According to DFT-PBEsol, PdNiCo3Fe5 (space group Cm) (+1.5% uniaxial strain parallel to [010]) has an a-axis length of 11.66 Å, a b-axis length of 4.101 Å, a unit-cell parameter c of 4.954 Å, a volumetric mass density of 8.949 g/cm3, a mean nearest-neighbour distance of 2.389 Å and a shortest Pd nearest-neighbour distance of 2.470 Å.
According to DFT-r2SCAN, Ga2In2NAs3 (space group P3m1) has an a-axis length of 3.975 Å, a unit-cell parameter c of 13.22 Å, a volumetric mass density of 5.579 g/cm3 and a mean nearest-neighbour distance of 2.370 Å.
In the lab, unstrained CuScO2 (3-layer polytype, R-3m) shows a = 3.216, c = 17.089 Å (diffraction). At the DFT-HSE06 level, delafossite CuScO2 (space group R-3m) (under biaxial strain of +3% in the (11-20) plane) shows an a-axis length of 3.287 Å, a unit-cell parameter c of 17.62 Å, a volumetric mass density of 4.356 g/cm3, a mean nearest-neighbour distance of 1.947 Å, a shortest O nearest-neighbour distance of 1.885 Å and a d_max from O to its first coordination shell of 1.885 Å.
According to DFT-r2SCAN, MnFe5CoGe (space group P2/m) (+2% biaxial strain in the (100) plane) has an a-axis length of 7.007 Å, a b-axis length of 4.128 Å, a unit-cell parameter c of 7.230 Å, a volumetric mass density of 7.881 g/cm3, a mean nearest-neighbour distance of 2.443 Å and a shortest Mn nearest-neighbour distance of 2.437 Å.